Simulation summary

orthorhombic Li5Sc2TaSb16O32 (No. 21) | r2SCAN+rVV10 | formation energy per atom -1.88 eV/atom
Cu9Cd3SnSb3S13 (R3), temperature: 300 | Boltzmann equation in the hybrid HSE06 | average fractional linewidth Γ/ω at T = 300 K from the HSE06 phonon BTE 9.74 %
rhombohedral LiGa3Al6SnAs10 (No. 160) | r2SCAN | shear modulus of elasticity 35 GPa | elastic modulus (E) 88 GPa
rhombohedral WTe3O9 (No. 148) | r2SCAN+rVV10 | magnetic moment 0.00 μB/atom
MgZn4O5 (P3m1) | Boltzmann equation in r2SCAN | ratio of maximum to minimum directional lattice thermal conductivity at 300 K from the Boltzmann transport equation with the r2SCAN functional 1.88 | lattice contribution to the thermal conductivity along the least conducting axis at 300 K, calculated by solving the BTE with the r²SCAN functional 19.00 W/(m·K) | mean relative phonon linewidth at 300 K (BTE, r2SCAN) 0.82 % | κl,avg (300 K, phonon BTE, r2SCAN) 30.19 W/(m·K)
tetragonal TaNb4C5 (No. 87) | r2SCAN | magnetic moment 0.00 μB/atom
NdYIn2O6 (P31m), gap: G0W0 | the Bethe-Salpeter equation (on r2SCAN's bands, from G0W0's gap) (remark: 4f levels left out) | theoretical optical gap (first bright exciton, based on the G₀W₀ band gap) 3.94 eV
rhombohedral Fe7O8 (No. 160) | r2SCAN | formation energy per atom -1.36 eV/atom
WC-type niobium nitride | r2SCAN | shear modulus of elasticity 225 GPa | elastic modulus (E) 551 GPa; vs measured: NbN (hexagonal epsilon, P63/mmc): shear modulus 201 GPa (ceramic, 300 K, ultrasonic measurements); NbN (ε, hexagonal, P63/mmc): Young's modulus 480 GPa
rhombohedral ScSbO3 (No. 148) | vdW-DF-cx | theoretical direct gap Eg^dir 2.78 eV
tetragonal ZrCdTl6 (No. 123) | r2SCAN | volume per atom 26.6 A^3/atom
GeSi2As (R-3m), temperature: 300 | r2SCAN+D4 | κL along the highest-κ direction at 300 K (r2SCAN, BTE) 55.11 W/(m·K) | isotope-pure κph at T = 300 K, averaged over directions (BTE, r2SCAN) 41.77 W/(m·K) | four-phonon scattering fraction for heat-carrying modes at 300 K from the Boltzmann transport equation with r2SCAN 7.7 % | MFP below which phonons contribute 50% of κ_lat at 300 K (r²SCAN, BTE) 144.6 nm | lattice thermal conductivity along the a axis at 300 K from the Boltzmann transport equation with r2SCAN 55.11 W/(m·K) | phonon thermal conductivity along b at 300 K from r²SCAN Boltzmann transport calculations 55.11 W/(m·K)